Calculated properties

| crystal | space group | case | observed | theory | remark | result |
|---|---|---|---|---|---|---|
| MgB2GeO6 | R-3, rhombohedral | +1.5% shear strain between [1-100] and [0001] | - | HSE06 hybrid DFT | - | computed minimum direct band gap 6.812 eV; hole conductivity effective mass (directional harmonic mean) 1.467 m_e; strain energy 0.429 meV/atom; shear stress σs 1.096 GPa |
| ordered Mg0.25Zn0.75Se0.25Te0.75 | Amm2, orthorhombic | - | - | HSEsol | - | computed minimum direct band gap 1.466 eV |
| Bi2Ge3O9 | P63/m | -3.6% biaxial strain in the (11-20) plane, other dimensions held | - | HSE06+D3(BJ) | - | computed minimum direct band gap 4.446 eV |
| Pb5S3SeTe | R3m | - | - | HSE06 hybrid DFT | - | computed minimum direct band gap 0.887 eV |
| Ti3SnO8 | P2, monoclinic | - | - | HSE06 hybrid DFT | - | computed minimum direct band gap 4.124 eV |
| Ga2Al4P5As | Cm, monoclinic | +3% biaxial strain in the (001) plane | - | r2SCAN meta-GGA | - | computed minimum direct band gap 2.061 eV |
| InAl4BN6 | Cm, monoclinic | - | - | DFT-LDA | - | computed minimum direct band gap 2.671 eV |
| Au2CuAsO4 | P1, triclinic | - | - | r2SCAN meta-GGA | - | computed minimum direct band gap 0.642 eV |
| β-Li3TaO4 | - | -3% uniaxial strain along [100] | unstrained Li3TaO4 (C2/c): smallest direct gap = 4.85 eV (diffuse reflectance) | HSE06 hybrid DFT | - | computed minimum direct band gap 6.306 eV; strain energy 2.630 meV/atom; uniaxial stress (+ tensile, − compressive) -2.766 GPa |
| ordered Zr0.75Ti0.25O2 | I-42m, tetragonal | +1.6% biaxial strain in the (001) plane, other dimensions held | - | GW (G0W0 from r2SCAN) | - | computed minimum direct band gap 5.237 eV |
| CaAs2O4 | I4/mmm, tetragonal | - | - | GGA-PBEsol | doubtful: two programs disagree under PBEsol | computed minimum direct band gap 1.059 eV |
| CCl3F3Sn | C2/m, monoclinic | - | - | r2SCAN-L | - | computed minimum direct band gap 4.013 eV |
| rhombohedral BN | - | at 3 GPa | BN (hexagonal (h-BN), P63/mmc): smallest direct gap = 6.45 eV (film, doped, 300 K, photocurrent excitation spectroscopy) | B3LYP | - | computed minimum direct band gap 6.503 eV |
| AuScTe2 | I-42d, tetragonal | - | - | HSEsol | - | computed minimum direct band gap 2.013 eV |
| BaCaTi2O6 | Pmm2 | - | - | PBE0+SOC | - | computed minimum direct band gap 4.734 eV |
| C17H10N5O8Te4 | P-1, triclinic | - | - | DD-r2SCANH | doubtful: the k-mesh, or the interpolation on it, may be too coarse | computed minimum direct band gap 1.389 eV |
| BaPbHgO2Cl2 | Cm | - | - | DD-RSH-CAM | - | computed minimum direct band gap 5.350 eV |
| Pb2AlBiO6 | Fm-3m, cubic | on the lattice of Ba2AlBiO6 | - | r2SCAN+rVV10 | doubtful: the gap is so narrow that the bands may be crossed or inverted | computed minimum direct band gap 0.138 eV |
| CdGa4Sb4Se | R3m, rhombohedral | +1.6% biaxial strain in the (0001) plane | - | N12-SX | - | computed minimum direct band gap 0.651 eV |
| ordered Ba0.25Ca0.75O | Cmmm, orthorhombic | - | - | r2SCAN meta-GGA | - | computed minimum direct band gap 3.288 eV |
| C6H16I2N2Pd | C2/c, monoclinic | at 3 GPa | - | r2SCAN meta-GGA | - | computed minimum direct band gap 1.902 eV |
| C18H10Cl2O2S2 | P-1, triclinic | at 4 GPa | C18H10Cl2O2S2 (P-1) at ambient pressure: optical gap = 2.08 eV (295 K, optical spectroscopy) | r2SCAN50 | - | computed minimum direct band gap 4.170 eV |
| C11H13ClN2O | P-1 | - | - | r2SCAN+D3(BJ) | - | computed minimum direct band gap 3.312 eV |
| MgLa2GeO6 | R-3 | - | - | GGA-PBEsol | - | computed minimum direct band gap 4.556 eV |
| C16H4Cl4N4 | P-1 | at 1.5 GPa | - | HSE06+D3 | - | computed minimum direct band gap 2.343 eV |
| LuAgOSe | P4/nmm, tetragonal | - | - | HSE06 hybrid DFT | - | computed minimum direct band gap 1.970 eV |
| Li4In2Al2Se3S5 | P1 | - | - | HSE06 hybrid DFT | - | computed minimum direct band gap 3.649 eV |
| CSe2 | P42/mnm, tetragonal | at 2 GPa | - | r2SCAN0 | - | computed minimum direct band gap 3.471 eV |
| Ge4SSe2Te | R3m | - | - | r2SCAN+rVV10+SOC | - | computed minimum direct band gap 0.613 eV |
| Ga2Al5Sb7 | R3m, rhombohedral | +2% biaxial strain in the (0001) plane, other dimensions held | - | HSE06 hybrid DFT | - | computed minimum direct band gap 0.940 eV |
| C20H8Cl2Mn2O8S2 | P-1, triclinic | - | - | HSE06 hybrid DFT | - | computed minimum direct band gap 3.214 eV |
| CS2 | Cmce, orthorhombic | - | - | HSE06+D3 | - | computed minimum direct band gap 4.265 eV; hole conductivity effective mass (directional harmonic mean) 1.670 m_e |